Computed values

r²SCAN+rVV10 run on SO₂Cl₂ (sulfuryl chloride) (#43), (210) face finished: E_surf = 0.11 J/m2
r²SCAN+U run on VO(AsO4) (Cc) finished: volume per atom = 12.5 A^3/atom [observed: VO(AsO4) (P21/c): volume = 11.92 Å³/atom (298 K, diffraction)]
r²SCAN+rVV10 run on MgAl2As2Se (Imm2) finished: modulus of rigidity (G) = 31 GPa, Young's modulus of elasticity = 81 GPa
an optimally tuned hybrid (PBE-based) run on Cu4Re6Te3S8 (R-3c) finished: tuned percentage of short-range HF exchange = 26.5 %, spread Ω of the Wannier function used in the optimal tuning = 3.43 Å²
r²SCAN+rVV10 run on HfSn2SeS3 (Pnma), (001) surface finished: ionization potential = 4.58 eV
DFT-r2SCAN run on ZnBe₃₁O₃₂ (#156) finished: volume per atom = 7.0 A^3/atom
r²SCAN+rVV10 run on TlYTe₂ (#166), (0001) face (remark: may be polar) finished: E_surf = 0.72 J/m2
a fit to the RPA's screening (on r²SCAN's bands) run on chalcopyrite magnesium silicon arsenide (#122) finished: inverse screening length = 1.16 Å⁻¹
DFT-r2SCAN run on Li₂SmScFe₂H₁₂ (#122) finished: bulk elastic modulus = 81 GPa
DFT-r2SCAN run on BaSr₅O₆ (#12) finished: crystal density = 5.20 g/cm3, energy relative to competing phases = 16 meV/atom, cohesive energy of the solid = 5.26 eV atom⁻¹
Boltzmann equation in r²SCAN run on alpha-PbO2-type germania (#60), temperature: 300, grain: 20 finished: average lattice thermal conductivity at room temperature from the Boltzmann transport equation with r2SCAN = 28.91 W/m·K, lattice contribution to the thermal conductivity along the least conducting axis at room temperature, calculated by solving the BTE with the r²SCAN functional = 25.15 W/m·K, κ_L anisotropy (max/min) at room temperature from the r²SCAN phonon BTE = 1.24, ⟨Γ/ω⟩ (phonon BTE, r2SCAN, 300 K) = 0.86 %, wave-like tunneling fraction of the lattice thermal conductivity at room temperature from the Boltzmann transport equation with r2SCAN = 1.42 %, r2SCAN orientationally averaged lattice thermal conductivity κ_lat for 20 nm grains at room temperature = 9.1 W/m·K [observed: GeO2 (P42/mnm): thermal conductivity = 52.9 W/(m K) (film, 1100 nm, along c, 300 K, time-domain thermoreflectance)]
DFT-r2SCAN run on MgRhB (#62) finished: volume per atom = 12.3 A^3/atom
DFT-r2SCAN run on LiLa₂AuO₆ (#14) finished: crystal density = 7.65 g/cm3, energy relative to competing phases = 9 meV/atom, cohesive energy of the solid = 5.29 eV atom⁻¹
Boltzmann transport at a constant relaxation time (r²SCAN's bands fitted to HSE06's, with spin-orbit coupling) run on K₂ZrSb₂Se₆ (#12), temperature: 600, bands: hse06, doping: 21 finished: Seebeck coefficient at 600 K and a hole concentration of 10²¹ cm⁻³ in the constant relaxation time approximation = 83 μV K⁻¹, conductivity effective mass m*_c at 600 K for a hole concentration of 10²¹ cm⁻³ = 0.48 m_e, hole complexity factor at 600 K and p = 10²¹ cm⁻³ = 5.3, power factor S²σ at optimal hole doping at 600 K for a relaxation time of 10 fs = 56.9 μW/(cm K²), maximum p-type power factor along the best axis at 600 K (τ = 10 fs) = 88.1 μW/(cm K²), p-type power factor anisotropy at 600 K (best-axis peak over worst-axis value at the same doping) = 127.0
DFT-r2SCAN run on Mg₄RhZn (#97) finished: volume per atom = 18.5 A^3/atom
r²SCAN+rVV10 run on SiSF₈ (#146) finished: ΔE_f = -2.54 eV atom⁻¹